Computed values

cubic strontium titanium trioxide (Pm-3m, No. 221), (001) in-plane biaxial strain of +4.5%, no out-of-plane cell relaxation by PET-OMat-S (machine-learned potential) (remark: without LO-TO splitting) -> highest zone-center phonon 462 cm-1 [experiment: unstrained SrTiO3 (cubic perovskite, Pm-3m): highest zone-centre phonon 546 cm⁻¹ (earlier experimental reports)]